| Formula | Space group | System | Method | Remark | Result | measured |
|---|---|---|---|---|---|---|
| VWN2 | Pmm2 | ε_biax = +2.4% in the (001) plane | SevenNet-l3i5 (machine-learned potential) | - | average volume per atom 10 Å3/atom | - |
| Ga5AlP5As | Cm | - | r2SCAN | doubtful | effective mass of electrons 0.26 m₀ | - |
| W2MoO9 | Cmmm | +2% biaxial strain in the (001) plane | PBEsol | - | average volume per atom 16 Å3/atom | - |
| SnS2 (tin(IV) sulfide) | - | 2D sheet, uniaxially strained by +1.6% along a shortest lattice vector, transverse dimensions unchanged | PBE | - | strain energy per atom 1.809 meV per atom; uniaxial membrane stress (negative in compression) 1.022 N/m | - |
| Nb3Si | I-4 | ε_biax = -1.5% in the (001) plane | AM05 | - | DOS near EF (about ±0.4 eV) 0.734 states/eV per atom | - |
| cubic strontium manganese trioxide | - | - | PBE | not the ground state; doubtful | DOS near EF (about ±0.2 eV) 0.301 states/eV per atom; spin polarization P close to the Fermi level 91.32 % | - |
| Fe4Co3Pd | Im-3m | uniaxial strain ∥ [111]: +3% | EAM (force field) | - | average volume per atom 12 Å3/atom | - |
| PbSi3C3Sn | P3m1 | - | rVV10 | - | ρ_calc 5.924 g/cm3; mean nearest-neighbour distance 2.081 Å; lattice constant a 3.161 Å; lattice parameter c 14.46 Å; mean first-shell distance at the Pb site 2.842 Å | - |
| Ba2ZrTiO6 | P4mm | - | rigid-ion Morse (force field) | doubtful | elastic stiffness constant C44 101.2 GPa; VRH Poisson's ratio 0.263; longitudinal acoustic velocity (polycrystalline average) 6.970 km/s; aggregate shear-wave velocity VS 3.951 km/s; elastic Debye temperature θD 545.8 K | - |
| KBaPbNbO6 | F-43m | - | PBEsol | - | G_VRH 81.84 GPa; Hill-averaged Young's modulus 206.7 GPa; elastic stiffness constant C11 281.0 GPa; elastic stiffness constant C12 77.43 GPa; elastic stiffness constant C44 70.72 GPa | - |
| Sc2AlN3 | P-3m1 | - | r2SCAN | - | incompressibility 228 GPa | - |
| chalcopyrite CuGaSe2 | I-42d | - | PW91 | - | theoretical electronic band gap 0.1 eV | band gap 1.6 eV |
| Mg2AsCl | R3m | - | PBE+D3(BJ) | - | lowest optical phonon frequency at Γ (imaginary shown as negative) 61.30 cm^-1 | - |
| PbZnS2 | P3m1 | - | mBJ | - | effective mass of electrons 0.60 m₀ | - |
| AlBN2 | P3m1 | [1-100]–[11-20] shear strain: +0.75% | PET-MAD-S 1.6 (machine-learned potential) | without LO-TO splitting | ω_max(Γ) 1046 cm^-1 | - |
| anatase titania | I4_1/amd | ε_biax = -0.5% in the (110) plane | PBEsol | - | average volume per atom 11 Å3/atom | unstrained TiO2 (I41/amd): volume 12.01 Å³/atom (diffraction) |
| GaHO2 | - | sheet, on the lattice of AuHO2 | PW91 | - | lowest optical phonon frequency at Γ (imaginary shown as negative) 157.3 cm^-1 | - |
| perovskite potassium magnesium trifluoride | - | +3% biaxial strain in (001), no Poisson relaxation | PBE | - | direction-averaged optical dielectric constant 2.044; zero-frequency electronic refractive index (directional average) 1.430; birefringence (ne − no) -0.004 | unstrained KMgF3 (Pm-3m): electronic permittivity 1.85 (single crystal, infrared reflectivity at room temperature), refractive index 1.404 (at 632.8 nm) |
| RuNiAl2 | P4/mmm | - | LDA | - | ΔEf -0.7 eV per atom | - |
| Mg2Ge (dimagnesium germanide) | Fm-3m | in the Mg2Sn lattice | GW (G0W0 from PBE) | - | theoretical electronic band gap 0.5 eV | unstrained Mg2Ge (antifluorite, Fm-3m): band gap 0.54 eV (298 K) |
| MoMn | R-3m | - | PBE | not the ground state; doubtful | relative energy vs. the Cmmm polymorph 229.5 meV per atom | - |
| Ge9Si | I-4m2 | [001]–[100] shear strain: +1.2% | GFN1-xTB (tight binding) | without LO-TO splitting | ω_max(Γ) 312 cm^-1 | - |
| InFe2GaO6 | P-3m1 | ε_biax = +1.5% in the (10-10) plane | PBE | doubtful | DOS near EF (about ±0.2 eV) 0.566 states/eV per atom; spin polarization P close to the Fermi level 25.21 % | - |
| ZrTi2N3 | Cmcm | - | PET-OMat-S (machine-learned potential) | - | ΔEf -1.7 eV per atom | - |